First-principles data

[PBEsol+U] rhombohedral Ti2Ni2AlSb [#160]: theoretical largest energy gap near the Fermi level = 0.203 eV, theoretical ε(lowest unoccupied) − ε(highest occupied) = 0.203 eV
[PBEsol] orthorhombic Co2Cu2Al(110) surface [#44], 4.1 Å thick film: vacuum work function = 4.83 eV
[PBE+D3(BJ)] trigonal HfSnS4 [#164], neutral Sn_Hf, 24-atom cell, chemical potentials of the pure elements: formation enthalpy = 4.06 eV
[SevenNet-l3i5 (machine-learned potential)] monoclinic NiWO4 [#13]: volume per atom = 11.2 Å³ per atom [measured: volume = 10.65 Å³/atom (diffraction)]
[PBEsol] Mg3Zn2O5 [R-3m]: bulk modulus B0 = 168 GPa
[PBEsol] hexagonal TiSiC2(11-20) surface [#186], 8.1 Å thick film: surface energy γ = 2.18 J/m^2
[PBE+D3(BJ)] 3R-MoS2 [R3m], sheet, 3 layers: mh* (harmonic average over directions) = 0.761 m_0
[PBEsol] zinc-blende InAs [#216], Mg_In, sublattice concentration 1/16 (remark: doubtful): ΔE_sub = 0.00 eV
[PBE] monoclinic W2MoN3 [#8]: DOS within ~0.4 eV of EF = 0.541 states/eV per atom
[GLLB-SC] ordered Cd0.5Zn0.5Te, thin film exposing the (11-20) face, approximately 9 Å thick, {110} in cubic notation, with selenium replacing the outermost tellurium: theoretical direct band gap = 2.525 eV
[HSE06@PBE] rock-salt RbCl [Fm-3m], (001) surface, 16.7 Å film: theoretical direct band gap = 6.030 eV [measured: bulk RbCl (Fm-3m): band gap = 8.29 eV]
[HSE06+D3(BJ)-ATM] rhombohedral LaSc2RuO6 [#146], Sn_Ru, sublattice concentration 1/4: theoretical largest energy gap near the Fermi level = 1.494 eV, theoretical ε(lowest unoccupied) − ε(highest occupied) = 0.164 eV, cell spin magnetic moment = 2 μB, maximum local spin moment = 0.441 μB
[PET-OMat-S (machine-learned potential)] tetragonal ScCu3 [#139]: volume per atom = 14.3 Å³ per atom
[LDA] rhombohedral Sn4As3(10-11) surface [#166], 10.7 Å thick film (remark: doubtful): DOS within ~0.2 eV of EF = 0.357 states/eV per atom
[r2SCAN] rhombohedral CdSnTe3(11-20) surface [#160], 8.9 Å thick film: IP = 5.00 eV
[vdW-DF-cx] cuprite (Cu2O), (111) facet, 5.0 Å thick film: IP = 5.39 eV [measured: ionisation energy = 5.78 eV ((111) face, 90 K, 6 eV laser photoemission)]
[PBEsol] BaCaNb2O6 [P4mm]: DOS within ~0.4 eV of EF = 0.243 states/eV per atom
[PBE] 2H-Ge(10-10) surface, film thickness: 3.5 Å, termination: H: IP = 4.79 eV
[SevenNet-l3i5 (machine-learned potential)] trigonal SnGe2 [#156], In_Sn (site 2 of 2), sublattice concentration 1/8: ΔE_sub = 0.17 eV
[PBEsol] hexagonal Mn3In [#187] (remark: doubtful): DOS within ~0.4 eV of EF = 1.237 states/eV per atom, degree of spin polarisation around EF = 0.06 %, maximum local spin moment = 2.426 μB
[MACE-MPA-0 (machine-learned potential)] HfCoNiSi2 [C2/m]: heat of formation = -0.76 eV per atom
[PBE+D3(BJ)] MoVS4 [Pmma], sheet, 2 layers: DOS within ~0.2 eV of EF = 0.542 states/eV per atom
[AM05] tetragonal WReO6 [#123]: DOS within ~0.4 eV of EF = 0.169 states/eV per atom
[rev-vdW-DF2] trigonal ZrTi2N3 [#164], Nb_Zr, x_Nb = 25%: DOS within ~0.4 eV of EF = 0.411 states/eV per atom
[PBEsol] O3-type NaCrS2(11-20) surface [#166], 5.3 Å thick film: magnetic moment per atom = 0.50 Bohr magnetons per atom
[HSE06@PBE] orthorhombic HfSnO4(100) surface [#65], 6.8 Å thick film: theoretical VBM–CBM gap = 3.43 eV
[PBE+D3(BJ)] InS, I substituting for S in a sheet, 1 in 18 (remark: doubtful): cell spin magnetic moment = 0.351 μB, maximum local spin moment = 0.012 μB
[r2SCAN] rhombohedral ordered In0.5Al0.5P0.5Sb0.5 [#160], Be_Al, x_Be = 14.3%: lattice parameter a = 4.227 angstrom, c-axis lattice parameter = 20.87 angstrom, average nearest-neighbor distance at the 4-coordinate dopant site = 2.387 angstrom, lattice volume change on a per-atom basis = -2.083 %
[PBE+D3(BJ)] LaAgO2 [R-3m], (11-20) surface, 7.6 Å film (remark: doubtful: it includes the strain energy of another functional's geometry): surface energy γ = 0.89 J/m^2
[HSE06@PBE] orthorhombic HfSiO4 [#65]: theoretical largest energy gap near the Fermi level = 3.702 eV, theoretical ε(lowest unoccupied) − ε(highest occupied) = 3.702 eV [measured: HfSiO4 (amorphous): band gap = 6.0 eV]
[MACE-MPA-0+D3(BJ) (machine-learned potential)] tetragonal Th2N2Se [#139], neutral V_Th, 25-atom cell, chemical potentials of the pure elements: formation enthalpy = 10.79 eV
[SevenNet-0 (machine-learned potential)] Si5GeN8 [R-3m]: volume per atom = 8.7 Å³ per atom